{"compound": "HfZr2SiO8", "space_group": "I-42m", "system": "at 10 GPa", "method": "r2SCAN meta-GGA", "cell parameter a [Å]": 4.899, "c lattice constant [Å]": 10.26, "ρ [g/cm3]": 6.974, "avg. NN distance rNN [Å]": 1.868, "shortest Zr–neighbor distance in the first coordination shell [Å]": 2.010, "longest Zr–neighbour distance in the first coordination sphere [Å]": 2.010}
{"compound": "lead metastannate", "space_group": "R-3, no. 148", "system": "under 3 GPa", "method": "r2SCAN meta-GGA", "cell parameter a [Å]": 5.433, "c lattice constant [Å]": 18.41, "ρ [g/cm3]": 7.915, "avg. NN distance rNN [Å]": 2.101, "shortest Sn–neighbor distance in the first coordination shell [Å]": 2.057, "longest Sn–neighbour distance in the first coordination sphere [Å]": 2.070, "measured": "PbSnO3 (phase not stated) at ambient pressure: density = 8.1 g/cm³"}
{"compound": "Y2CoPtC", "space_group": "P4/mmm", "method": "r2SCAN meta-GGA", "cell parameter a [Å]": 4.956, "c lattice constant [Å]": 3.563, "ρ [g/cm3]": 8.422, "avg. NN distance rNN [Å]": 2.314, "average distance between C and its 2 nearest neighbours [Å]": 1.782}
{"compound": "calcite-type gallium borate", "method": "GGA-PBEsol", "cell parameter a [Å]": 4.590, "c lattice constant [Å]": 14.17, "ρ [g/cm3]": 4.952, "avg. NN distance rNN [Å]": 1.505, "shortest O–neighbor distance in the first coordination shell [Å]": 1.382, "longest O–neighbour distance in the first coordination sphere [Å]": 1.382, "measured": "a = 4.571, c = 14.192 Å (single crystal, 293 K, single-crystal X-ray diffraction)"}
{"compound": "Ta2CN", "space_group": "P-3m1", "method": "GGA-PBEsol", "cell parameter a [Å]": 2.986, "c lattice constant [Å]": 11.45, "ρ [g/cm3]": 14.57, "avg. NN distance rNN [Å]": 2.228}
{"compound": "hexagonal-diamond germanium", "space_group": "P6_3/mmc, no. 194", "system": "under biaxial strain of +2.4% in the (0001) plane", "method": "r2SCAN meta-GGA", "cell parameter a [Å]": 4.091, "c lattice constant [Å]": 6.551, "ρ [g/cm3]": 5.081, "avg. NN distance rNN [Å]": 2.477, "shortest Ge–neighbor distance in the first coordination shell [Å]": 2.477, "longest Ge–neighbour distance in the first coordination sphere [Å]": 2.493, "measured": "Ge (P63/mmc): a = 3.986, c = 6.577 Å (nanostructure, synchrotron X-ray diffraction); unstrained Ge (diamond, Fd-3m): density = 5.3267 g/cm³ (300 K)"}
{"compound": "Zn4O3S", "space_group": "I-42m, no. 121", "system": "under 4 GPa", "method": "r2SCAN meta-GGA", "cell parameter a [Å]": 4.741, "c lattice constant [Å]": 9.265, "ρ [g/cm3]": 5.447, "avg. NN distance rNN [Å]": 2.003, "shortest S–neighbor distance in the first coordination shell [Å]": 2.250, "longest S–neighbour distance in the first coordination sphere [Å]": 2.250}
{"compound": "CdN6", "space_group": "C2", "system": "at 5 GPa", "method": "r2SCAN meta-GGA", "cell parameter a [Å]": 13.04, "c lattice constant [Å]": 5.072, "ρ [g/cm3]": 3.945, "avg. NN distance rNN [Å]": 1.310, "measured": "CdN6 (Pbca) at ambient pressure: density = 3.24 g/cm³"}
{"compound": "ZrAl2Si", "space_group": "I4/mmm, no. 139", "method": "GGA-PBEsol", "cell parameter a [Å]": 3.825, "c lattice constant [Å]": 8.990, "ρ [g/cm3]": 4.375, "avg. NN distance rNN [Å]": 2.705}
{"compound": "PbO2", "space_group": "Pnnm", "method": "GGA-PBEsol", "cell parameter a [Å]": 4.983, "lattice parameter b [Å]": 5.008, "c lattice constant [Å]": 3.410, "ρ [g/cm3]": 9.334, "avg. NN distance rNN [Å]": 2.174, "shortest Pb–neighbor distance in the first coordination shell [Å]": 2.174, "measured": "PbO2 (P42/mnm): density = 9.38 g/cm³ (298 K)"}
{"compound": "RbIn4I5", "space_group": "I4/m, no. 87", "method": "r2SCAN meta-GGA", "cell parameter a [Å]": 11.18, "c lattice constant [Å]": 7.073, "ρ [g/cm3]": 4.434, "avg. NN distance rNN [Å]": 3.467}
{"compound": "Mo2Ru3Ni", "space_group": "P-6m2", "method": "GGA-PBEsol", "cell parameter a [Å]": 2.721, "c lattice constant [Å]": 12.74, "ρ [g/cm3]": 11.26, "avg. NN distance rNN [Å]": 2.616}
{"compound": "Mg3ZnO4", "space_group": "Pm-3m, no. 221", "system": "under 20 GPa", "method": "r2SCAN meta-GGA", "cell parameter a [Å]": 4.089, "ρ [g/cm3]": 4.912, "avg. NN distance rNN [Å]": 2.045, "shortest Mg–neighbor distance in the first coordination shell [Å]": 2.045, "longest Mg–neighbour distance in the first coordination sphere [Å]": 2.045, "relative change in volume ΔV/V0 [%]": -8.908}
{"compound": "CdZn4Se4Te", "space_group": "Imm2, no. 44", "method": "HSE06 hybrid DFT", "cell parameter a [Å]": 4.139, "lattice parameter b [Å]": 4.157, "c lattice constant [Å]": 29.47, "ρ [g/cm3]": 5.353, "avg. NN distance rNN [Å]": 2.517, "shortest Se–neighbor distance in the first coordination shell [Å]": 2.485}
{"compound": "YAgSeS", "space_group": "P3m1, no. 156", "system": "under biaxial strain of -1% in the (0001) plane", "method": "r2SCAN meta-GGA", "cell parameter a [Å]": 4.063, "c lattice constant [Å]": 20.59, "ρ [g/cm3]": 5.208, "avg. NN distance rNN [Å]": 2.627, "shortest Se–neighbor distance in the first coordination shell [Å]": 2.561, "longest Se–neighbour distance in the first coordination sphere [Å]": 2.891}
{"compound": "In2Al2PSbAs2", "space_group": "Pm, no. 6", "method": "r2SCAN meta-GGA", "cell parameter a [Å]": 5.954, "lattice parameter b [Å]": 4.222, "c lattice constant [Å]": 8.385, "ρ [g/cm3]": 4.618, "avg. NN distance rNN [Å]": 2.509, "β angle of the conventional unit cell [deg]": 90.02}
{"compound": "Ru2Al3", "space_group": "I4/mmm, no. 139", "system": "under biaxial strain of -3% in the (110) plane", "method": "r2SCAN meta-GGA", "cell parameter a [Å]": 3.060, "c lattice constant [Å]": 13.84, "ρ [g/cm3]": 7.262, "avg. NN distance rNN [Å]": 2.471, "shortest Ru–neighbor distance in the first coordination shell [Å]": 2.446, "longest Ru–neighbour distance in the first coordination sphere [Å]": 3.060}
{"compound": "K4H2ClBr", "space_group": "P2/m, no. 10", "system": "under 6 GPa", "method": "HSE06 hybrid DFT", "cell parameter a [Å]": 6.961, "lattice parameter b [Å]": 3.974, "c lattice constant [Å]": 6.883, "ρ [g/cm3]": 2.529, "avg. NN distance rNN [Å]": 2.734}
{"compound": "Cs2ZnSi", "space_group": "Cmcm", "method": "HSE06 hybrid DFT", "cell parameter a [Å]": 11.66, "lattice parameter b [Å]": 8.000, "c lattice constant [Å]": 6.669, "ρ [g/cm3]": 3.838, "avg. NN distance rNN [Å]": 3.080, "average distance between Si and its 2 nearest neighbours [Å]": 2.377}
{"compound": "SrZrAs2O8", "space_group": "C2/m", "system": "at 4 GPa", "method": "r2SCAN meta-GGA", "cell parameter a [Å]": 8.026, "lattice parameter b [Å]": 5.574, "c lattice constant [Å]": 7.457, "ρ [g/cm3]": 4.557, "avg. NN distance rNN [Å]": 1.776, "shortest Zr–neighbor distance in the first coordination shell [Å]": 2.034}
{"compound": "InSbGeTe4", "space_group": "R3m, no. 160", "system": "under biaxial strain of +1% in the (0001) plane", "method": "r2SCAN+rVV10", "cell parameter a [Å]": 4.296, "c lattice constant [Å]": 40.22, "ρ [g/cm3]": 6.353, "avg. NN distance rNN [Å]": 2.955, "shortest Sb–neighbor distance in the first coordination shell [Å]": 2.991, "longest Sb–neighbour distance in the first coordination sphere [Å]": 3.207, "measured": "unstrained InSbGeTe4 (trigonal): density = 6.4722 g/cm³ (X-ray density from lattice parameters)"}
{"compound": "Ba3Ca3Bi2SbH3", "space_group": "R32", "system": "at 8 GPa", "method": "HSE06 hybrid DFT", "cell parameter a [Å]": 8.674, "c lattice constant [Å]": 13.52, "ρ [g/cm3]": 6.080, "avg. NN distance rNN [Å]": 2.568, "shortest Sb–neighbor distance in the first coordination shell [Å]": 2.870, "longest Sb–neighbour distance in the first coordination sphere [Å]": 2.870}
{"compound": "LaMoN2", "space_group": "P4/mmm, no. 123", "method": "r2SCAN meta-GGA", "cell parameter a [Å]": 4.042, "c lattice constant [Å]": 3.521, "ρ [g/cm3]": 7.590, "avg. NN distance rNN [Å]": 2.186}
{"compound": "r-BN", "space_group": "R3m", "system": "at 1.5 GPa", "method": "r2SCAN+rVV10", "cell parameter a [Å]": 2.499, "c lattice constant [Å]": 9.388, "ρ [g/cm3]": 2.435, "avg. NN distance rNN [Å]": 1.443, "shortest N–neighbor distance in the first coordination shell [Å]": 1.443, "longest N–neighbour distance in the first coordination sphere [Å]": 1.443, "measured": "BN (r-BN, R3m) at ambient pressure: a = 2.504, c = 10.01 Å; BN (rhombohedral, R3m) at ambient pressure: density = 2.25 g/cm³"}
{"compound": "Cu3TaS2Te2", "space_group": "Cmm2, no. 35", "system": "under 2 GPa", "method": "r2SCAN meta-GGA", "cell parameter a [Å]": 7.892, "lattice parameter b [Å]": 8.140, "c lattice constant [Å]": 5.596, "ρ [g/cm3]": 6.382, "avg. NN distance rNN [Å]": 2.380, "shortest S–neighbor distance in the first coordination shell [Å]": 2.307}
{"compound": "CaAu5", "space_group": "P6/mmm, no. 191", "method": "r2SCAN meta-GGA", "cell parameter a [Å]": 5.526, "c lattice constant [Å]": 4.681, "ρ [g/cm3]": 13.75, "avg. NN distance rNN [Å]": 2.857}
{"compound": "wurtzite beryllium telluride", "system": "under 1 GPa", "method": "r2SCAN meta-GGA", "cell parameter a [Å]": 3.967, "c lattice constant [Å]": 6.556, "ρ [g/cm3]": 5.078, "avg. NN distance rNN [Å]": 2.436, "shortest Be–neighbor distance in the first coordination shell [Å]": 2.436, "longest Be–neighbour distance in the first coordination sphere [Å]": 2.447, "measured": "BeTe (F-43m) at ambient pressure: density = 5.09 g/cm³"}
{"compound": "Ag10PtAu", "space_group": "Fmmm, no. 69", "method": "r2SCAN meta-GGA", "cell parameter a [Å]": 5.728, "lattice parameter b [Å]": 8.283, "c lattice constant [Å]": 17.27, "ρ [g/cm3]": 11.92, "avg. NN distance rNN [Å]": 2.856, "shortest Au–neighbor distance in the first coordination shell [Å]": 2.864}
{"compound": "BaCrF6", "space_group": "R-3m, no. 166", "system": "under biaxial strain of +0.5% in the (0001) plane", "method": "r2SCAN meta-GGA", "cell parameter a [Å]": 7.391, "c lattice constant [Å]": 7.086, "ρ [g/cm3]": 4.508, "avg. NN distance rNN [Å]": 1.948, "shortest Cr–neighbor distance in the first coordination shell [Å]": 1.827, "longest Cr–neighbour distance in the first coordination sphere [Å]": 1.827, "measured": "unstrained BaCrF6 (R-3m): a = 7.328, c = 7.137 Å"}
{"compound": "B2NP", "space_group": "P-4m2, no. 115", "system": "under biaxial strain of +2% in the (001) plane", "method": "r2SCAN meta-GGA", "cell parameter a [Å]": 2.960, "c lattice constant [Å]": 4.101, "ρ [g/cm3]": 3.078, "avg. NN distance rNN [Å]": 1.759, "shortest N–neighbor distance in the first coordination shell [Å]": 1.712, "longest N–neighbour distance in the first coordination sphere [Å]": 1.712}
{"compound": "Sn3Si5", "space_group": "I-42m", "method": "r2SCAN meta-GGA", "cell parameter a [Å]": 5.868, "c lattice constant [Å]": 11.72, "ρ [g/cm3]": 4.087, "avg. NN distance rNN [Å]": 2.461}
{"compound": "chalcopyrite magnesium silicon arsenide", "space_group": "I-42d, no. 122", "system": "under biaxial strain of -2% in the (110) plane", "method": "r2SCAN meta-GGA", "cell parameter a [Å]": 5.905, "c lattice constant [Å]": 10.48, "ρ [g/cm3]": 3.676, "avg. NN distance rNN [Å]": 2.401, "shortest As–neighbor distance in the first coordination shell [Å]": 2.339, "longest As–neighbour distance in the first coordination sphere [Å]": 2.611, "measured": "unstrained MgSiAs2 (I-42d): a = 5.908, c = 10.6 Å"}